Simulation summary

crystal  symmetry  system  theory  volume [Å3/atom]  measured
Ir1 Mn1 Ni1 Sc1 Y1  P2_1/c, monoclinic  -  DFT-r2SCAN  18.2  -
O9 Sm4 Sr3  R3, rhombohedral  -  r2SCANh  17.1  -
Ga1 Mn3 Ru1 Sb5  C2/m, monoclinic  -  r2SCAN+rVV10  20.7  -
In1 N1 O4 Sr1  P-1, triclinic  -  DFT-r2SCAN  13.8  -
Mo1 Nb2 O6  C2, monoclinic  -  r2SCAN+rVV10  11.3  -
Ge1 Rh2 Y3  Pnma, orthorhombic  -  DFT-r2SCAN  22.2  -
Ni1 P2 Se7  C2/m, monoclinic  -  r2SCAN+rVV10  25.6  -
Ga3 O4  C2/m, monoclinic  -  DFT-r2SCAN  11.4  -
Bi2 Mn1 S6 Sn1  Pc, monoclinic  -  r2SCAN+rVV10  22.3  -
Cu1 Ir1 Si2  C2/c, monoclinic  -  DFT-r2SCAN  14.2  -
Au1 B1 O2  P1, triclinic  -  DFT-r2SCAN  10.6  -
Cs1 Li5 Te3  P4_2/mnm, tetragonal  spin-unpolarized  HSEsol  26.9  -
B3 N3 Sb2 Te3  P321, trigonal  -  r2SCAN+rVV10  21.1  -
Cr2 S5 Y2  Pnma, orthorhombic  -  r2SCAN+rVV10  19.6  -
Ba2 Ca1 Mn1 Se4  P2_1/m, monoclinic  -  DFT-r2SCAN  29.6  -
Mo4B  P4/nbm  -  DFT-r2SCAN  14.1  -
Cl1 Fe1 O4 W1  P4/nmm, tetragonal  -  r2SCAN+U+rVV10  16.4  -
vanadium disilicide (VSi2)  I4/mmm, tetragonal  -  DFT-r2SCAN  12.6  VSi2 (P6422): volume 12.82 Å³/atom (diffraction)
Fe1 Ta2 Te6  P-1, triclinic  -  r2SCAN+rVV10  28.4  -
Mo1 N5 Zr3  C2/m, monoclinic  -  DFT-r2SCAN  11.8  -
AgInO(AsO4)  P21/c  -  r2SCAN+rVV10  13.0  -
Fe5 Ge1 Zr1  P6_3/mmc, hexagonal  -  DFT-r2SCAN  13.8  -
Ge1 Li8 Mn3 O9  Cm, monoclinic  -  r2SCAN+U  10.7  -
Ca1 Mo1 O3  Imma, orthorhombic  -  r2SCAN+rVV10  11.9  Ca1 Mo1 O3 (Pnma): volume 11.84 Å³/atom (diffraction)